Calculated properties

According to DFT (r2SCAN), Fe3Li2N3 (space group Cm) has a cell volume per atom of 9.9 Å3/atom. At the DFT (r2SCAN) level, CuCa2O3 (space group Immm) shows a cell volume per atom of 12.4 Å3/atom. As measured, CuCa2O3 (Immm) has a volume of 12.56 Å³/atom (diffraction).